Calculated properties

crystal & space group & case & functional & result & experiment \\
\hline
Bi3InS6 & R3m & - & HSE06+D3 & magnetic moment 0.0 μB/atom & - \\
monoclinic BaPd2S4 & P2_1/m, no. 11 & - & r2SCANh & calculated min. direct gap 1.92 eV; bandgap calculated with spin–orbit coupling (SOC) 1.68 eV; density 5.07 g cm⁻³; decomposition energy ΔE_d (compound minus competing phases) -25 meV atom⁻¹ & - \\
monoclinic Mg3Nb2O8 & C2/c, no. 15 & - & r2SCAN+U & calculated dE_g/d ln V -1.13 eV; dE_g/dP 7.9 meV per GPa; calculated dE_g^dir/d ln V -1.18 eV & - \\
SrGa2P2 & R-3m & - & rev-vdW-DF2 & formation energy from the elements -0.7 eV per atom & - \\
Au2TiAl & Fm-3m & - & DFT-r2SCAN & magnetic moment 0.0 μB/atom & - \\
cubic La12Ni6Zn & Im-3, no. 204 & - & DFT-r2SCAN & atomic volume 28 Å³ per atom & - \\
β-GaS & P6_3/mmc, no. 194 & - & r2SCAN+rVV10 & frequency of the lowest Γ-point optical mode 22 cm^-1; max. Gamma-point phonon frequency (incl. LO/TO splitting) 366 cm^-1; out-of-plane static dielectric constant 5.40 & - \\
cubic HfNi4Pd & F-43m, no. 216 & - & DFT-r2SCAN & bulk modulus B_0 209 GPa & - \\
monoclinic CuInSeS & Cc, no. 9 & - & DFT-r2SCAN & atomic volume 23 Å³ per atom & - \\
InGaN2 & Pmc21 & - & DFT-HSE06 & calculated min. direct gap 1.59 eV & In0.5Ga0.5N (alloy, wurtzite, P63mc): band gap = 1.75 eV (film, 295 K, optical absorption) \\
monoclinic Zr2(PO4)2(SeO4) & Pc, no. 7 & - & the Bethe-Salpeter equation (on r2SCAN's bands) & BSE-calculated electron–hole binding energy of the lowest-lying spin-singlet exciton 1.215 eV; splitting between the lowest singlet and the first non-dark singlet 62 meV & - \\
(21-31)-oriented rhombohedral Ca4RuO6 surface & R-3c, no. 167 & - & DFT-r2SCAN & surface energy σ 1.3 J/m2 & - \\
calcite-type GaBO3 & - & - & r2SCANh & formation energy from the elements -2.4 eV per atom & - \\
monoclinic Ac5Pd2O12 & C2/m, no. 12 & - & DFT-r2SCAN & bulk modulus B_0 123 GPa & - \\
(031)-oriented orthorhombic Th2Al2C3 surface & Pnnm, no. 58 & - & DFT-PBEsol & surface energy σ 1.3 J/m2 & - \\
ZnO & F-43m & - & DFT-r2SCAN & formation energy from the elements -1.6 eV per atom & ZnO (zincite, P63mc): formation enthalpy = -348.3 kJ/mol, or -1.805 eV/atom (298 K) \\
orthorhombic GeAsSe & Pnna, no. 52 & - & DD-r2SCANH with spin-orbit coupling & DD-r²SCANH E_g(min. direct) − E_g(fundamental) 0.10 eV & - \\
CsCuS3 & C2/c & - & r2SCAN+rVV10 & formation energy from the elements -0.6 eV per atom & - \\
trigonal Pd2In3 & P-3m1, no. 164 & - & r2SCAN+rVV10 & atomic volume 20 Å³ per atom & - \\
tetragonal Cd3ZnS4 & I-42m, no. 121 & - & DFT-HSE06 & calculated bandgap 2.4 eV & - \\
HfSeS & P3m1 & - & r2SCAN+rVV10 & atomic volume 24 Å³ per atom & - \\
BeZnSi2As4 & I-4 & start: r²SCAN & G0W0's levels and their symmetry (from r2SCAN, with HSE06's spin-orbit coupling) & class margin from G₀W₀ quasiparticle energies 1.89 eV; E_inv (G0W0, negative for inverted bands) 1.89 eV & - \\
cubic Na3LaO3 & Pm-3m, no. 221 & temperature: 300, carriers: electrons, doping: 19 & DFT-r2SCAN & μ_e (AMSET, 300 K, second-best axis) 61 cm²/(V s); Fröhlich scattering fraction for electrons in the impurity-free crystal at 300 K 100 %; intrinsic electron–polar-phonon scattering rate at 300 K 63.8 per ps; AMSET-calculated mobility at 300 K for an electron concentration of 10¹⁹ cm⁻³ 68 cm²/(V s); electrical conductivity σ calculated with AMSET for 10¹⁹ cm⁻³ electron doping at 300 K 109 S/cm; maximum n-type power factor along the best axis at 300 K (AMSET) 3.2 μW/(cm K²) & - \\
Ti3GeO8 & C222 & gap: HSE06, wavelength: 589, thickness: 500 & an independent-particle absorption spectrum (r2SCAN, shifted to HSE06's gap) & calculated absorption onset relative to the band gap 0.24 eV; real part of the complex refractive index at 589 nm 2.28; birefringence (λ = 589 nm) 0.010 & - \\